DFT results

We ran PBE+D2 on tetragonal AgAl<sub>4</sub> in No. 87 (using the CuAl<sub>4</sub> cell parameters) and found that its density of electronic states g(E) within roughly 0.2 eV on either side of the Fermi level is 0.337 states/eV per atom.
We ran DFT (PBE) on L12 LuPt3 in Pm-3m and found that its density of electronic states g(E) within roughly 0.2 eV on either side of the Fermi level is 0.716 states/eV per atom.
When MoRu2Al in P4/mmm is calculated with BLYP, the density of electronic states g(E) within roughly 0.2 eV on either side of the Fermi level is 0.665 states/eV per atom and the ⟨v<sub>F</sub>⟩ is 3.827 10⁵ m/s.
We ran DFT-LDA on CaCu5 in P6/mmm (on the lattice of SrCu5) and found that its density of electronic states g(E) within roughly 0.2 eV on either side of the Fermi level is 0.416 states/eV per atom.
We ran r2SCAN meta-GGA on tetragonal BeSTe<sub>4</sub> in No. 82 and found that its density of electronic states g(E) within roughly 0.2 eV on either side of the Fermi level is 0.146 states/eV per atom.
When HfSiTe in P4/nmm is calculated with DFT (PBEsol), the density of electronic states g(E) within roughly 0.2 eV on either side of the Fermi level is 0.201 states/eV per atom.
We ran r2SCAN meta-GGA on L12 ScAl3 in Pm-3m and found that its density of electronic states g(E) within roughly 0.2 eV on either side of the Fermi level is 0.290 states/eV per atom, its ⟨v<sub>F</sub>⟩ is 8.239 10⁵ m/s, its direction-averaged ω<sub>p</sub> is 5.914 eV and its directionally averaged resistivity–mean free path product is 13.25 10⁻¹⁶ Ω m².
We ran DFT (PBE) on Ti2RuAl in P3m1 and found that its density of electronic states g(E) within roughly 0.2 eV on either side of the Fermi level is 0.826 states/eV per atom and its ⟨v<sub>F</sub>⟩ is 2.694 10⁵ m/s.
We ran r2SCAN meta-GGA on tetragonal MoGeSi in No. 107 and found that its density of electronic states g(E) within roughly 0.2 eV on either side of the Fermi level is 0.083 states/eV per atom.
When trigonal Pt<sub>2</sub>Al<sub>3</sub> in No. 164 is calculated with PW91, the density of electronic states g(E) within roughly 0.2 eV on either side of the Fermi level is 0.178 states/eV per atom.
We ran DFT-LDA on hexagonal CdAuSn in No. 194 (remark: doubtful) and found that its density of electronic states g(E) within roughly 0.2 eV on either side of the Fermi level is 0.354 states/eV per atom.
When cubic RuCu<sub>2</sub>Al in No. 216 is calculated with r2SCAN meta-GGA (remark: doubtful), the density of electronic states g(E) within roughly 0.2 eV on either side of the Fermi level is 0.337 states/eV per atom.
When L12 Pt<sub>3</sub>Zn in No. 221 is calculated with DFT (PBE), the density of electronic states g(E) within roughly 0.2 eV on either side of the Fermi level is 0.904 states/eV per atom and the ⟨v<sub>F</sub>⟩ is 4.282 10⁵ m/s.
When L10 TiAl is calculated with AM05, the density of electronic states g(E) within roughly 0.2 eV on either side of the Fermi level is 0.902 states/eV per atom, the ⟨v<sub>F</sub>⟩ is 3.728 10⁵ m/s, the direction-averaged ω<sub>p</sub> is 4.933 eV, the Drude plasma frequency for light polarized in the basal plane is 5.099 eV, the ħω_p,c is 4.584 eV and the directionally averaged resistivity–mean free path product is 8.604 10⁻¹⁶ Ω m².
We ran DFT (PBEsol) on C15 ZrMo<sub>2</sub> in No. 227 and found that its density of electronic states g(E) within roughly 0.2 eV on either side of the Fermi level is 0.545 states/eV per atom, its direction-averaged ω<sub>p</sub> is 5.120 eV and its directionally averaged resistivity–mean free path product is 11.43 10⁻¹⁶ Ω m².
When rhombohedral Y<sub>2</sub>C in No. 166 (under 1.5 GPa) is calculated with DFT (PBE), the density of electronic states g(E) within roughly 0.2 eV on either side of the Fermi level is 0.913 states/eV per atom and the ⟨v<sub>F</sub>⟩ is 2.296 10⁵ m/s.
We ran DFT (PBEsol) on trigonal SrAl<sub>2</sub>Si<sub>2</sub> in No. 164 and found that its density of electronic states g(E) within roughly 0.2 eV on either side of the Fermi level is 0.150 states/eV per atom, its direction-averaged ω<sub>p</sub> is 2.075 eV, its Drude plasma frequency for light polarized in the basal plane is 2.341 eV, its ħω_p,c is 1.398 eV, its directionally averaged resistivity–mean free path product is 58.17 10⁻¹⁶ Ω m² and its basal-plane ρλ is 48.08 10⁻¹⁶ Ω m².
When A15 Ta<sub>3</sub>Si in No. 223 is calculated with r2SCAN meta-GGA, the density of electronic states g(E) within roughly 0.2 eV on either side of the Fermi level is 1.012 states/eV per atom.
We ran r2SCAN meta-GGA on fcc Ag (under 5 GPa) and found that its density of electronic states g(E) within roughly 0.2 eV on either side of the Fermi level is 0.249 states/eV per atom, its ⟨v<sub>F</sub>⟩ is 14.97 10⁵ m/s, its direction-averaged ω<sub>p</sub> is 9.519 eV and its directionally averaged resistivity–mean free path product is 8.274 10⁻¹⁶ Ω m². Measurements on Ag (Fm-3m) at ambient pressure find a plasma energy of 9.2 eV (optical constants).
We ran DFT (PBEsol) on rock-salt TaC in Fm-3m and found that its density of electronic states g(E) within roughly 0.2 eV on either side of the Fermi level is 0.308 states/eV per atom, its ⟨v<sub>F</sub>⟩ is 9.815 10⁵ m/s, its direction-averaged ω<sub>p</sub> is 8.286 eV and its directionally averaged resistivity–mean free path product is 6.963 10⁻¹⁶ Ω m². When TaC (Fm-3m) is measured, the plasma energy is 7.9 eV (fit to optical phase data).
We ran DFT (PBEsol) on TiAl3-type TlPd<sub>3</sub> in No. 139 and found that its density of electronic states g(E) within roughly 0.2 eV on either side of the Fermi level is 0.405 states/eV per atom, its ⟨v<sub>F</sub>⟩ is 6.504 10⁵ m/s, its Hill shear modulus is 46.67 GPa, its Young's modulus (Voigt–Reuss–Hill average) is 128.0 GPa, its C<sub>11</sub> is 214.8 GPa and its C<sub>12</sub> is 124.0 GPa.
When hexagonal Ni<sub>3</sub>C in No. 182 is calculated with DFT (PBE), the density of electronic states g(E) within roughly 0.2 eV on either side of the Fermi level is 0.662 states/eV per atom.
We ran DFT (PBEsol) on NbN in P63mc and found that its density of electronic states g(E) within roughly 0.2 eV on either side of the Fermi level is 0.289 states/eV per atom, its ⟨v<sub>F</sub>⟩ is 3.287 10⁵ m/s, its Hill shear modulus is 49.82 GPa, its Young's modulus (Voigt–Reuss–Hill average) is 139.9 GPa, its E − E(P63/mmc) is 437.6 meV atom⁻¹ and its ν<sub>VRH</sub> is 0.404. In experiments on NbN (hexagonal epsilon-NbN, P63/mmc), the Poisson's ratio is 0.272 (ceramic, 300 K, ultrasonic interferometry). In experiments on NbN (hexagonal), the Young's modulus is 480 GPa. In experiments on NbN (phase not stated), the shear modulus is 156 GPa (isotropic average).
When TaMoN2 in P-6m2 is calculated with r2SCAN meta-GGA, the density of electronic states g(E) within roughly 0.2 eV on either side of the Fermi level is 0.359 states/eV per atom.